At the rev-vdW-DF2 level, Ca2AuPd (P4/mmm) shows an electronic DOS in a window of about ±0.2 eV centered on the Fermi energy of 0.445 states/eV per atom and a mean carrier speed at the Fermi energy of 6.720 10⁵ m/s. According to HSEsol, TiRu2MoN4 (P3m1) has an electronic DOS in a window of about ±0.2 eV centered on the Fermi energy of 0.374 states/eV per atom. At the DFT-r2SCAN level, Ni2B (dinickel boride) (P-62m) shows an electronic DOS in a window of about ±0.2 eV centered on the Fermi energy of 0.627 states/eV per atom. At the DFT-r2SCAN level, ScTi2PdN (I4/mcm) shows an electronic DOS in a window of about ±0.2 eV centered on the Fermi energy of 0.464 states/eV per atom. At the r2SCAN+rVV10+SOC level, Ba2PdCuAl6 (R-3m) shows an electronic DOS in a window of about ±0.2 eV centered on the Fermi energy of 0.268 states/eV per atom. At the DFT-r2SCAN level, Lu4Ir2AgAuC2 (I4/mmm) (+1.12% shear strain between [100] and [001]) shows an electronic DOS in a window of about ±0.2 eV centered on the Fermi energy of 0.244 states/eV per atom, a ΔE vs. the undeformed cell of 0.335 meV/atom and a shear stress σs of 0.528 GPa. According to optB86b-vdW, Sr2Ru4Si3Ge (Amm2) (at a pressure of 7.5 GPa) has an electronic DOS in a window of about ±0.2 eV centered on the Fermi energy of 0.371 states/eV per atom. At the DFT-r2SCAN level, SrMgPt2Sn (I-4m2) shows an electronic DOS in a window of about ±0.2 eV centered on the Fermi energy of 0.429 states/eV per atom, an isotropically averaged Drude plasma energy of 5.129 eV, an ab-plane unscreened plasma frequency of 5.355 eV, a c-axis Drude plasma frequency of 4.644 eV, a ⟨ρλ⟩ (orientational average) of 13.92 10⁻¹⁶ Ω m² and an in-plane ρλ product of 12.28 10⁻¹⁶ Ω m². At the DFT-r2SCAN level, CaNiPb (P4/nmm) shows an electronic DOS in a window of about ±0.2 eV centered on the Fermi energy of 0.755 states/eV per atom. According to DFT-PBEsol, CoCuSn2 (I-4m2) has an electronic DOS in a window of about ±0.2 eV centered on the Fermi energy of 0.639 states/eV per atom, a mean carrier speed at the Fermi energy of 4.017 10⁵ m/s, a spin polarisation in the vicinity of the Fermi level of -23.73 % and a highest spin magnetic moment among all atomic sites of 0.827 μ_B. At the vdW-DF3-opt1 level, rock-salt HfN (Fm-3m) (+1.6% uniaxial strain along [111], other dimensions held) shows an electronic DOS in a window of about ±0.2 eV centered on the Fermi energy of 0.307 states/eV per atom, a mean carrier speed at the Fermi energy of 10.70 10⁵ m/s, a ΔE vs. the undeformed cell of 3.397 meV/atom and a uniaxial tensile stress (negative in compression) of 6.777 GPa. According to DFT (LDA), rhombohedral lanthanum ferrite (R-3c) has an electronic DOS in a window of about ±0.2 eV centered on the Fermi energy of 0.703 states/eV per atom, a spin polarisation in the vicinity of the Fermi level of -61.81 % and a highest spin magnetic moment among all atomic sites of 2.771 μ_B. In experiments on LaFeO3 (Pnma), the ordered moment is 4.4 μB (for Fe, 110 K, neutron powder diffraction). According to TPSS, Ga2At3 (I4_1/amd) (+1.5% equibiaxial strain in (110)) (remark: doubtful) has an electronic DOS in a window of about ±0.2 eV centered on the Fermi energy of 0.141 states/eV per atom. According to DFT-r2SCAN, Pt2PdGe (Fmmm) (cell parameters taken from Pt2NiGe) (remark: doubtful: the average over energy may be far from the value at the Fermi level itself, and can even change the other way) has an electronic DOS in a window of about ±0.2 eV centered on the Fermi energy of 0.229 states/eV per atom. According to DFT (LDA), Pt3Al (P-6m2) has an electronic DOS in a window of about ±0.2 eV centered on the Fermi energy of 0.476 states/eV per atom. According to r2SCAN+SOC, NbIrCo (P6_3/mmc) (at a pressure of 12 GPa) has an electronic DOS in a window of about ±0.2 eV centered on the Fermi energy of 0.698 states/eV per atom. At the DFT-r2SCAN level, In2GaAs2Sb (P-3m1) shows an electronic DOS in a window of about ±0.2 eV centered on the Fermi energy of 0.429 states/eV per atom, an isotropically averaged Drude plasma energy of 5.963 eV, an ab-plane unscreened plasma frequency of 6.123 eV, a c-axis Drude plasma frequency of 5.631 eV, a ⟨ρλ⟩ (orientational average) of 13.59 10⁻¹⁶ Ω m² and an in-plane ρλ product of 13.00 10⁻¹⁶ Ω m². According to optB86b-vdW, Hf2TiMnAl3 (P6mm) has an electronic DOS in a window of about ±0.2 eV centered on the Fermi energy of 0.769 states/eV per atom, a spin polarisation in the vicinity of the Fermi level of 31.56 % and a highest spin magnetic moment among all atomic sites of 1.631 μ_B. At the DFT-r2SCAN level, GaB4N4Sb (Imm2) shows an electronic DOS in a window of about ±0.2 eV centered on the Fermi energy of 0.126 states/eV per atom. According to DFT-r2SCAN, BaPdNiSi (R3m) has an electronic DOS in a window of about ±0.2 eV centered on the Fermi energy of 0.620 states/eV per atom, a mean carrier speed at the Fermi energy of 5.187 10⁵ m/s, an isotropically averaged Drude plasma energy of 5.446 eV, an ab-plane unscreened plasma frequency of 6.537 eV, a c-axis Drude plasma frequency of 1.879 eV and a ⟨ρλ⟩ (orientational average) of 11.31 10⁻¹⁶ Ω m². At the WC level, Mn2InSn (P4/mmm) (remark: not the ground state) shows an electronic DOS in a window of about ±0.2 eV centered on the Fermi energy of 0.721 states/eV per atom, a mean carrier speed at the Fermi energy of 3.210 10⁵ m/s, a spin polarisation in the vicinity of the Fermi level of -4.72 % and a highest spin magnetic moment among all atomic sites of 2.856 μ_B. According to SCAN, Ti3Mo4 (R-3m) has an electronic DOS in a window of about ±0.2 eV centered on the Fermi energy of 1.151 states/eV per atom. At the LDA (VWN) level, Mg6CuZn (I4/mmm) shows an electronic DOS in a window of about ±0.2 eV centered on the Fermi energy of 0.377 states/eV per atom. According to BEEF-vdW, LuRhAu2 (P4/mmm) has an electronic DOS in a window of about ±0.2 eV centered on the Fermi energy of 0.148 states/eV per atom, a Voigt–Reuss–Hill shear modulus of 50.15 GPa, an E_VRH of 132.6 GPa, an elastic constant C11 of 182.4 GPa, an elastic constant C12 of 89.66 GPa and an elastic constant C13 of 100.2 GPa. At the HISS level, Nb2Rh (I4/mcm) shows an electronic DOS in a window of about ±0.2 eV centered on the Fermi energy of 0.605 states/eV per atom. At the DFT-r2SCAN level, CoSn2 (cobalt distannide) (Fm-3m) (+1% equibiaxial strain in (001)) shows an electronic DOS in a window of about ±0.2 eV centered on the Fermi energy of 0.566 states/eV per atom, a mean carrier speed at the Fermi energy of 5.799 10⁵ m/s, a ΔE vs. the undeformed cell of 2.296 meV/atom and a ⟨σ∥⟩ (tension positive) of 1.890 GPa. At the DFT-r2SCAN level, W2V2Si3Ge (Pm) (cell parameters taken from W2Ti2Si3Ge) shows an electronic DOS in a window of about ±0.2 eV centered on the Fermi energy of 0.662 states/eV per atom. At the HISS+SOC level, LaPtAsO (P4/nmm) shows an electronic DOS in a window of about ±0.2 eV centered on the Fermi energy of 0.266 states/eV per atom. At the DFT-HSE06 level, CaAg5 (F-43m) shows an electronic DOS in a window of about ±0.2 eV centered on the Fermi energy of 0.360 states/eV per atom. According to DFT-r2SCAN, Hf3B4 (Immm) has an electronic DOS in a window of about ±0.2 eV centered on the Fermi energy of 0.301 states/eV per atom. At the r2SCAN+rVV10 level, Ti2S2SeTe (P3m1) shows an electronic DOS in a window of about ±0.2 eV centered on the Fermi energy of 0.367 states/eV per atom. At the DFT-r2SCAN level, Sc2HfN3 (P-3m1) shows an electronic DOS in a window of about ±0.2 eV centered on the Fermi energy of 0.172 states/eV per atom.